First-principles data

Formula & Space group & Case & Theory & Remark & Result & experiment \\
\hline
monoclinic Pd4Ir4GeSi7 & Pm & applied [010]–[001] shear of +4.5% & PET-OMat-S (machine-learned potential) & - & ΔE vs. the undeformed cell 6.780 meV per atom; tangential stress 3.191 GPa & - \\
trigonal Pd2Pt & P-3m1 & - & DFT (PBE) & - & density of states within about 0.2 eV of the Fermi energy 1.929 states/eV per atom; ⟨vF⟩ 3.109 10⁵ m/s & - \\
3R-GaSe & - & +1.5% isotropic strain within the (0001) plane & rVV10 & doubtful: the gap is so narrow that the bands may be crossed or inverted & computed band-gap energy 0.04 eV & unstrained GaSe (R3m): band gap = 2.0 eV \\
trigonal PtSn2Te3S2Se & P3m1 & - & PBE+D3(BJ) & - & formation energy -0.28 eV atom⁻¹ & - \\
CsGeCl3 & R3m & - & r2SCAN meta-GGA & - & directionally averaged hole effective mass (harmonic mean) 0.283 m0 & - \\
monoclinic HfCl4 & P2/c & +2% strain along [100], no Poisson relaxation & GLLB-SC & - & computed band-gap energy 6.41 eV & - \\
tetragonal Pd6PtFe7 & P4/mmm & - & DFT (PBE) & - & net magnetic moment μ 1.63 μ_B/atom & - \\
tetragonal SnPbO2S & P4/mmm & - & SevenNet-0 (machine-learned potential) & - & elastic stiffness coefficient c44 26.90 GPa; polycrystalline Poisson's ratio ν (Hill average) 0.270; longitudinal wave speed cL in a polycrystal 4.657 km s⁻¹; polycrystalline transverse sound velocity 2.614 km s⁻¹; θD from elastic constants 334.2 K & - \\
PbSnSSe & - & 2D sheet, -0.75% in-plane biaxial strain & revPBE & - & directionally averaged hole effective mass (harmonic mean) 0.182 m0 & - \\
hexagonal AgH & P63mc & - & DFT (PBEsol) & without LO-TO splitting & highest-frequency Γ mode without LO–TO splitting 1009 cm^-1 & - \\
cubic spinel In2CdO4 & - & -1% isotropic strain within the (110) plane & GLLB-SC & - & computed minimum direct energy gap 2.697 eV & - \\
orthorhombic SnGeSi6 & Amm2 & +1.6% strain applied along the [010] axis & r2SCAN meta-GGA & - & lattice parameter a 3.956 angstrom; lattice parameter b 8.059 angstrom; c-axis lattice parameter 11.17 angstrom; mass density 3.357 g/cm3; average nearest-neighbor distance 2.403 angstrom; shortest center-to-vertex distance in the Sn coordination polyhedron 2.519 angstrom & - \\